Computed values

With HSEsol, we obtain for a sheet of 1T-SnSe2 in P-3m1 (5 layers) an ionization potential (IP) of 6.39 eV.
Calculations on PtHgSi2 in P-3m1 with LDA yield a N(E) within ~0.4 eV of EF of 0.370 states/eV per atom.
With r2SCAN, we obtain for α-Ti in P63/mmc a N(E) within ~0.4 eV of EF of 1.075 states/eV per atom.
Calculations on an As substitutional on Se in Tl3VSe4 in I-43m (substitution level 1/16) with PBEsol yield a cell spin magnetic moment of 1.002 Bohr magnetons and a max. atomic spin moment ms of 0.170 Bohr magnetons.
With MACE-MPA-0 (machine-learned potential), we obtain for Ta3HfNbC5 in Cm a Hill shear modulus of 67.95 GPa, a polycrystalline Young's modulus (Hill) of 188.2 GPa, a max. Γ phonon freq. (computed cell) of 575.5 1/cm, an excess enthalpy over a mechanical mixture of Cm Ta3Nb2C5 and Cm Ta3Hf2C5 of 1.397 meV per atom, a Poisson's ratio (Hill) of 0.384 and a longitudinal acoustic velocity (polycrystalline average) of 5.467 km s⁻¹.
Calculations on a sheet of Hf3ZrS8 with rev-vdW-DF2 yield a ΔHf of -1.71 eV per atom.
With r2SCAN, we obtain for AuGa2 in Fm-3m (remark: doubtful: it includes the strain energy of another functional's geometry) a ΔHf of -0.23 eV per atom.
Calculations on a neutral N vacancy (site 3 of 4) in Ge2SiN4 in R3m (28 atoms per supercell) with LDA yield a computed maximum bandgap in the neighbourhood of the Fermi energy of 0.980 eV and a computed HOMO-LUMO energy gap ΔEHL of 0.000 eV.
With HSE06, we obtain for In3PAsSb in Imm2 a computed band-gap energy of 0.50 eV.
As measured, Li2AuSn (F-43m) has a = 6.438 Å (diffraction). With PBEsol, we obtain for Li2AuSn in F-43m a cell length a of 6.437 angstrom, a crystallographic density Dx of 8.209 g/cc, a mean distance to the closest neighbouring atom of 2.787 angstrom and a shortest interatomic distance d_min of 2.787 angstrom.
With TPSS, we obtain for CaAsP2 in C2/m (remark: doubtful: it includes the strain energy of another functional's geometry) a ΔHf of -0.65 eV per atom.
Calculations on Bi2Se3(010) in Pnma (4.1 Å thick film) with LDA yield an ionization potential (IP) of 5.53 eV.
With PBEsol, we obtain for Hf2Pd(100) in I4/mmm (8.2 Å thick film) a work function of 3.76 eV.
Calculations on CaCd2As2(11-20) in P-3m1 (4.4 Å thick film) with HSE06 yield a computed band-gap energy of 1.70 eV.
With PBE, we obtain for an Y substitutional on Sr in SrIn2 in Cmcm (substitution level 1/8) a N(E) within ~0.4 eV of EF of 0.256 states/eV per atom.
Calculations on the (010) surface of InGaAlN3 in Cm (4.9 Å film) with PBEsol yield a mean distance to the closest neighbouring atom of 1.893 angstrom, a z_max − z_min of the slab's atomic positions of 3.244 angstrom and a shortest interatomic distance d_min of 1.807 angstrom.